Simulation summary

Formula; Space group; Case; measured; Functional; Remark; Result
orthorhombic ordered InP₀.₅As₀.₅; C222; S(As), under +1% of biaxial strain in the (110) plane ({100} on the underlying cubic axes), 1 in 8; -; PBE; -; "unit-cell parameter a 6.008 Å; unit-cell edge length b 6.137 Å; lattice constant c 6.131 Å; mean distance between the dopant and its 4 nearest neighbours 2.693 Å; relative change in volume per atom 0.139 %"
monoclinic Ag₃Cu₃Sn₂; Pm; Au(Ag) (site 3 of 3), 1 in 12; -; PBEsol; -; "unit-cell parameter a 4.886 Å; unit-cell edge length b 4.431 Å; lattice constant c 5.959 Å; mean distance between the dopant and its 12 nearest neighbours 2.886 Å; relative change in volume per atom 0.064 %"
indium monoantimonide; -; -; a = 6.47 Å (single crystal, 300 K); PBE; -; unit-cell parameter a 6.641 Å
double perovskite Ba₂LiOsO₆; -; Bi(Os), 1 in 4; -; LDA; -; "unit-cell parameter a 8.057 Å; mean distance between the dopant and its 6 nearest neighbours 2.087 Å; relative change in volume per atom 2.966 %"
GeSi3O8; P2/m; Al substituting for Si (site 1 of 2), 1 in 12; -; PBEsol; -; "unit-cell parameter a 4.263 Å; unit-cell edge length b 2.743 Å; lattice constant c 8.534 Å; mean distance between the dopant and its 6 nearest neighbours 1.875 Å; relative change in volume per atom 0.890 %"
InBi; P4/nmm; -; a = 5.015, c = 4.771 Å (B10); PBEsol; -; "unit-cell parameter a 4.873 Å; lattice constant c 4.910 Å; theoretical density 9.223 g/cc; mean nearest-neighbour (NN) spacing 3.103 Å; minimum interatomic distance 3.103 Å"
cubic Mg₄TeO₇; F4̄3m; Ga(Mg), 1 in 8; -; PBEsol; -; "unit-cell parameter a 8.638 Å; mean distance between the dopant and its 4 nearest neighbours 1.858 Å; relative change in volume per atom 1.341 %"
cubic NiMg; Pm3̄m; Ag(Ni), 1 in 16; -; PBEsol; -; "unit-cell parameter a 3.029 Å; mean distance between the dopant and its 8 nearest neighbours 2.692 Å; relative change in volume per atom 1.976 %"
GaAlNAs; P3m1; Sn substituting for Ga, 1 in 9; -; PBE; -; "unit-cell parameter a 3.654 Å; lattice constant c 6.043 Å; mean distance between the dopant and its 3 nearest neighbours 2.532 Å; relative change in volume per atom 2.325 %"
tetragonal Ca₂SnPCl₃; P4/mmm; Si(P), 1 in 4; -; PBEsol; -; "unit-cell parameter a 5.771 Å; lattice constant c 5.527 Å; mean distance between the dopant and its 6 nearest neighbours 2.837 Å; relative change in volume per atom 0.742 %"
sulfohalite (Na₆S₂O₈FCl); -; -; a = 10.1 Å (sulfohalite, powder X-ray diffraction); PBEsol; -; unit-cell parameter a 10.10 Å
rhombohedral yttrium triiodide; R3̄; -; a = 7.486, c = 20.88 Å (293 K, diffraction), density = 4.62 g/cm³ (trigonal); PBE+D3(BJ); -; "unit-cell parameter a 7.433 Å; lattice constant c 20.66 Å; theoretical density 4.733 g/cc; mean nearest-neighbour (NN) spacing 3.018 Å; average bond length from Y to its 6 closest atoms 3.018 Å"
trigonal Ca₃Ag₃AsP₂; P3; -; -; r²SCAN; -; "unit-cell parameter a 7.095 Å; lattice constant c 4.219 Å"
triclinic In₅Al₃P₄As₄; P1; Cd(In) (site 2 of 5), 1 in 10; -; PBEsol; -; "unit-cell parameter a 4.057 Å; unit-cell edge length b 9.256 Å; lattice constant c 10.91 Å; mean distance between the dopant and its 4 nearest neighbours 2.570 Å; relative change in volume per atom -0.412 %"
rhombohedral PbSb₂Te₄; R3̄m; -; a = 4.351, c = 41.712 Å (trigonal); r2SCAN+rVV10; -; "unit-cell parameter a 4.368 Å; lattice constant c 42.39 Å; theoretical density 6.837 g/cc; mean nearest-neighbour (NN) spacing 3.090 Å; average spacing between neighboring layers 14.13 Å"
C15 ZrCo₂; -; Nb(Zr), 12.5% Nb; -; r²SCAN; -; "unit-cell parameter a 6.818 Å; mean distance between the dopant and its 16 nearest neighbours 2.830 Å; relative change in volume per atom -0.881 %"
orthorhombic Lu₂AlGaB₈; Amm2; -; -; r²SCAN; -; "unit-cell parameter a 3.557 Å; unit-cell edge length b 9.245 Å; lattice constant c 7.257 Å"
TiGe2O6; C2; -; -; PBE; -; "unit-cell parameter a 9.664 Å; unit-cell edge length b 5.107 Å; lattice constant c 5.876 Å; theoretical density 3.312 g/cc; mean nearest-neighbour (NN) spacing 1.767 Å; lattice parameter β (conventional cell) 91.53 °"
orthorhombic ordered In₀.₂Ga₀.₈P; Imm2; -; -; PBE; -; "unit-cell parameter a 3.952 Å; unit-cell edge length b 19.79 Å; lattice constant c 5.595 Å; theoretical density 4.163 g/cc; mean nearest-neighbour (NN) spacing 2.399 Å; minimum interatomic distance 2.382 Å"
monoclinic TiW₇; P2/m; Zr(Ti), 1 in 4; -; PBE; -; "unit-cell parameter a 2.773 Å; unit-cell edge length b 4.501 Å; lattice constant c 10.45 Å; mean distance between the dopant and its 8 nearest neighbours 2.800 Å; relative change in volume per atom 0.924 %"
monoclinic SnSi₂; C2/m; As(Sn) (next to 1 Si and 3 Sn), 25% As; -; r²SCAN; -; "unit-cell parameter a 17.38 Å; unit-cell edge length b 4.045 Å; lattice constant c 8.237 Å; mean distance between the dopant and its 4 nearest neighbours 2.618 Å; relative change in volume per atom -2.912 %"
elemental barium-I; -; -; a = 5.025 Å (cI2); PBEsol; doubtful; "unit-cell parameter a 4.881 Å; mean nearest-neighbour (NN) spacing 4.227 Å"
hexagonal NbReSi; P6̄2m; -; a = 6.719, c = 3.485 Å (hexagonal ZrNiAl-type, 300 K, powder XRD); PBE; -; "unit-cell parameter a 6.866 Å; lattice constant c 3.316 Å; theoretical density 11.31 g/cc; mean nearest-neighbour (NN) spacing 2.544 Å; minimum interatomic distance 2.428 Å"
BiSb3Te6; Cm; -; -; PBE+D3(BJ); -; "unit-cell parameter a 7.451 Å; unit-cell edge length b 4.303 Å; lattice constant c 20.08 Å"
cubic cerium monotelluride; Pm3̄m; -; -; LDA; -; "unit-cell parameter a 3.756 Å; theoretical density 8.390 g/cc; mean nearest-neighbour (NN) spacing 3.253 Å; minimum interatomic distance 3.253 Å"
monoclinic ordered WSe₁.₅S₀.₅; Cm; -; -; r2SCAN+D3(BJ); -; "unit-cell parameter a 11.32 Å; unit-cell edge length b 6.532 Å; lattice constant c 7.487 Å; theoretical density 8.812 g/cc; mean nearest-neighbour (NN) spacing 2.466 Å; lattice parameter β (conventional cell) 119.9 °"
monoclinic TaMnGe₄; C2/m; -; -; LDA; -; "unit-cell parameter a 8.765 Å; unit-cell edge length b 3.273 Å; lattice constant c 6.439 Å; theoretical density 10.16 g/cc; mean nearest-neighbour (NN) spacing 2.601 Å; lattice parameter β (conventional cell) 111.4 °"
orthorhombic ordered Ga₀.₈Al₀.₂Sb; Imm2; Ge(Ga) (site 1 of 2), 12.5% Ge; -; r²SCAN; -; "unit-cell parameter a 4.378 Å; unit-cell edge length b 21.86 Å; lattice constant c 6.153 Å; mean distance between the dopant and its 4 nearest neighbours 2.719 Å; relative change in volume per atom 1.383 %"
tetragonal Mn₂ZnAl; P4/mmm; -; -; PBEsol; -; "unit-cell parameter a 2.706 Å; lattice constant c 6.973 Å; theoretical density 6.575 g/cc; mean nearest-neighbour (NN) spacing 2.589 Å; minimum interatomic distance 2.588 Å"
trigonal germanium; P3̄m1; Al(Ge), 1 in 36; -; PBEsol; -; "unit-cell parameter a 4.005 Å; lattice constant c 6.603 Å; mean distance between the dopant and its 4 nearest neighbours 2.458 Å; relative change in volume per atom -0.602 %"
trigonal ordered AlSe₀.₂₅S₀.₇₅; P3m1; As(Se), 1 in 4; -; PBE+D3(BJ); -; "unit-cell parameter a 3.563 Å; lattice constant c 16.03 Å; mean distance between the dopant and its 3 nearest neighbours 2.484 Å; relative change in volume per atom -0.569 %"
hexagonal In₂GaAlO₆; P6̄m2; Ge(Al), 1 in 4; -; PBEsol; -; "unit-cell parameter a 3.314 Å; lattice constant c 12.03 Å; mean distance between the dopant and its 5 nearest neighbours 1.883 Å; relative change in volume per atom 1.633 %"